Q: What does SOGGA give for a neutral vacant W site (next to 4 Mo and 4 Ta) in Mo<sub>3</sub>W<sub>4</sub>Ta (#47) (periodic cell with 32 atoms)?
A: The density of states within about 0.4 eV of the Fermi energy is 0.523 states/eV per atom.

Q: What does HISS give for WTaN<sub>2</sub> (#7)?
A: The calculated energy gap is 0.0 eV.

Q: What does r2SCAN give for the (110) facet of ordered Sr<sub>0.8</sub>Ca<sub>0.2</sub>O (#87) (film thickness 11.3 Å)?
A: The electron affinity is 0.8 eV.

Q: What does r2SCAN give for the (110) facet of Hg<sub>2</sub>Ba (#74) (film thickness 4.3 Å) (remark: doubtful)?
A: The density of states within about 0.2 eV of the Fermi energy is 0.574 states/eV per atom.

Task: estimate the r²SCAN+D3(BJ) result for Zr<sub>6</sub>CO (#155).
Answer: density of states within about 0.4 eV of the Fermi energy 0.713 states/eV per atom

Task: estimate the B3LYP result for a S-for-O substitution (next to 1 Hf, 2 La and 1 Sr) in HfLa<sub>2</sub>SrO<sub>6</sub> (#146) (on 1 of 18 sublattice sites).
Answer: calculated widest band gap in the vicinity of the Fermi level 5.314 eV and calculated highest occupied to lowest unoccupied eigenvalue gap 5.314 eV

Task: estimate the HSE06 result for the (10-10) facet of Zn<sub>3</sub>Ni<sub>2</sub>IrZr<sub>3</sub> (#189) (film thickness 6.1 Å).
Answer: density of states within about 0.2 eV of the Fermi energy 0.736 states/eV per atom

Task: estimate the TASK result for a Na-for-Ti substitution in γ-AlTi (#123) (on 1 of 16 sublattice sites).
Answer: density of states within about 0.4 eV of the Fermi energy 0.723 states/eV per atom

Q: What does r²SCAN+D3(BJ) give for a neutral vacant S site in a sheet of Hf<sub>3</sub>S<sub>2</sub>SeTe<sub>3</sub> (periodic cell with 36 atoms) (remark: doubtful)?
A: The total spin magnetic moment of the cell is 0.500 μ_B and the highest spin moment of any atom is 0.032 μ_B.

Task: estimate the PBEsol result for Te substituting for I (site 1 of 3) in CsRb4I5 (Immm) (1 in 15) (remark: doubtful: two programs disagree under PBEsol).
Answer: highest spin moment of any atom 0.750 μ_B

Q: What does r2SCAN give for the (010) facet of ordered K<sub>0.5</sub>Na<sub>0.5</sub>C (#62) (film thickness 8.2 Å)?
A: The electron affinity is 0.8 eV.

Q: What does PBEsol give for GaHf<sub>6</sub>Sb<sub>2</sub> (#189)?
A: The stiffness matrix element C33 is 171.7 GPa, the stiffness matrix element C44 is 76.71 GPa, the VRH Poisson's ratio is 0.286, the longitudinal wave speed c<sub>L</sub> in a polycrystal is 4.187 km s⁻¹, the v<sub>t</sub> (polycrystal) is 2.293 km s⁻¹ and the Debye temperature from elastic constants is 277.7 K.

Q: What does MS1 give for a Cd-for-Ga substitution (site 1 of 2) in ordered Ga<sub>0.75</sub>Al<sub>0.25</sub>Sb (#115) (on 1 of 12 sublattice sites) (remark: doubtful: it includes the strain energy of another functional's geometry)?
A: The energy of substitution is 0.6 eV.

Task: estimate the r2SCAN result for V substituting for Zn (site 1 of 2) in MgCdZn2Te4 (I-4) (1 in 8) (remark: doubtful: the run may have ended in a false, metastable or unconverged electronic or spin state).
Answer: calculated widest band gap in the vicinity of the Fermi level 0.695 eV and calculated highest occupied to lowest unoccupied eigenvalue gap 0.000 eV

Task: estimate the PBEsol result for the (110) facet of Ta<sub>2</sub>Sr<sub>2</sub>O<sub>7</sub> (#12) (film thickness 16.7 Å).
Answer: electron affinity 2.1 eV

Q: What does HISS give for the (100) surface of AgCd2GaSe4 (I-42m) (15.0 Å film)?
A: The calculated energy gap is 1.9 eV.
When bulk AgCd2GaSe4 (Pmn21) is measured, the band gap is 1.7 eV (293 K, optical absorption edge).